First-principles data

We ran r²SCAN+U+rVV10 on monoclinic BiTi$_2$O$_5$ (No. 11) and found that its volume per atom is 13.3 Å^3/atom.
We ran r²SCAN on orthorhombic Au$_6$AlSi (No. 26) and found that its volume per atom is 18.0 Å^3/atom.
We ran r²SCAN+U+rVV10 on rhombohedral AgFe(SeO$_3$)$_2$ (No. 148) and found that its volume per atom is 12.9 Å^3/atom. In experiments on AgFe(SeO3)2 (Pna21), the volume is 13.95 Å³/atom (diffraction).
When NaCl-type SnSe is calculated with r²SCAN+rVV10, the volume per atom is 26.8 Å^3/atom. Experiment gives it a volume of 27.27 Å³/atom (diffraction).
When monoclinic CaCuO$_2$ (No. 12) is calculated with HSE06, the volume per atom is 11.8 Å^3/atom.
When ZrAg3Si (C2/m) is calculated with r²SCAN, the volume per atom is 17.5 Å^3/atom.
When orthorhombic CaNdCo$_3$ (No. 36) is calculated with r²SCAN, the volume per atom is 18.9 Å^3/atom.
When Co2BPSe6 (P42nm) is calculated with r²SCAN+rVV10, the volume per atom is 22.4 Å^3/atom.
When MgZr2O5 (Pnma) is calculated with r²SCAN+rVV10, the volume per atom is 11.6 Å^3/atom.
When orthorhombic VCrMn$_4$Co$_6$B$_6$ (No. 38) is calculated with r²SCAN, the volume per atom is 9.3 Å^3/atom.
When orthorhombic V$_2$Os$_2$H$_3$ (No. 55) is calculated with r²SCAN, the volume per atom is 8.5 Å^3/atom.
We ran r²SCAN on tetragonal CoNiB (No. 127) and found that its volume per atom is 8.6 Å^3/atom.
When CoTi2Te5 (P-3m1) is calculated with r²SCAN+rVV10, the volume per atom is 25.6 Å^3/atom.
When orthorhombic AgZn$_2$InSe$_4$ (No. 31) is calculated with r²SCAN+rVV10, the volume per atom is 24.9 Å^3/atom.
When monoclinic Cu$_2$MnTiO$_6$ (No. 10) is calculated with r²SCAN+U, the volume per atom is 10.2 Å^3/atom.
When rhombohedral ZrSi$_2$N$_4$ (No. 166) is calculated with r²SCAN, the volume per atom is 11.3 Å^3/atom.
We ran r²SCAN+rVV10 on monoclinic (O$_2$)Al$_2$F$_8$ (No. 5) and found that its volume per atom is 12.7 Å^3/atom.
We ran r²SCAN+rVV10 on monoclinic Ga$_2$S$_5$ (No. 4) (ISPIN = 1) and found that its volume per atom is 23.6 Å^3/atom.
When Mo5NiP2 (P-4) is calculated with r²SCAN+rVV10, the volume per atom is 13.8 Å^3/atom.
We ran r²SCAN on AgGeF3 (P213) and found that its volume per atom is 17.6 Å^3/atom.
We ran r²SCAN+rVV10 on monoclinic BiRhRuO$_6$ (No. 14) and found that its volume per atom is 11.5 Å^3/atom.
When orthorhombic Ru$_2$VO$_4$F$_2$ (No. 31) is calculated with r²SCAN+U, the volume per atom is 11.0 Å^3/atom.
When trigonal Cr$_2$SnBi$_4$ (No. 164) is calculated with r²SCAN+rVV10, the volume per atom is 27.7 Å^3/atom.
We ran r²SCAN on tetragonal ZnFe$_2$GeN$_4$ (No. 121) and found that its volume per atom is 11.3 Å^3/atom.